First-principles data

monoclinic CdHg4Se3Te2 [#8] by DFT (PBEsol) => formation energy from the elements -0.23 eV atom⁻¹
tetragonal Al3InSb4 [#121], -2% biaxial strain in the (100) plane by PET-OMAD-S (machine-learned potential) => strain energy per atom 5.569 meV atom⁻¹, average in-plane normal stress (+ tensile, − compressive) -1.483 GPa
tetragonal AgAs2Ga3Se2 [#115] by hybrid DFT (HSE06) => computed band-gap energy 1.03 eV
A15 SbV3 by DFT (PBEsol) (remark: doubtful: the average over energy may be far from the value at the Fermi level itself, and can even change the other way) => near-Fermi-level density of states (DOS, window half-width ≈ 0.2 eV) 0.630 states/eV per atom
trigonal AuGa3Sc2 [#156] by HISS => near-Fermi-level density of states (DOS, window half-width ≈ 0.2 eV) 0.170 states/eV per atom
trigonal AlIn5N3P3 [#156] by DFT (PBEsol) => mean atomic volume 19.2 Å3/atom
tetragonal BeN2Pb [#122] by MACE-MPA-0 (machine-learned potential) => compression modulus 156 GPa
monoclinic BiLu2O8P [#5] by SevenNet-0 (machine-learned potential) (remark: without LO-TO splitting) => top zone-centre optical mode 914 1/cm
monoclinic Ba2O9V3 [#4] by r²SCAN+rVV10 => mean atomic volume 14.5 Å3/atom [experiment: volume = 14.70 Å³/atom (diffraction)]
tetragonal Cd5In2S8 [#119] by DFT (PBEsol) => compression modulus 45 GPa
Ag2TeBr6 [R-3] by DFT-LDA => formation energy from the elements -0.63 eV atom⁻¹
Ga5PAs4 [I-4] by DFT (r2SCAN) => mean atomic volume 22.2 Å3/atom
trigonal Be2HgSe4Zn [#156] by DFT (PBEsol) => hole effective mass mh* harmonically averaged over directions 0.268 m_e, G_Hill 28.15 GPa, Hill Young's modulus EH 73.73 GPa, stiffness matrix element C11 96.44 GPa, stiffness matrix element C12 41.98 GPa
cubic Ca2PdRh [#225], on the lattice of Ca2PdAu by DFT (PBEsol) (remark: doubtful) => Fermi-surface average of vF 6.536 10⁵ m/s
monoclinic Ga2GeTe4 [#12] by DFT (PBEsol) (remark: without LO-TO splitting) => top zone-centre optical mode 211 1/cm
tetragonal Ge4Ni2TiZr [#99] by DFT (PBEsol) => near-Fermi-level density of states (DOS, window half-width ≈ 0.2 eV) 0.689 states/eV per atom, G_Hill 76.25 GPa, Hill Young's modulus EH 192.5 GPa, stiffness matrix element C11 222.7 GPa, stiffness matrix element C12 87.02 GPa, stiffness matrix element C13 100.0 GPa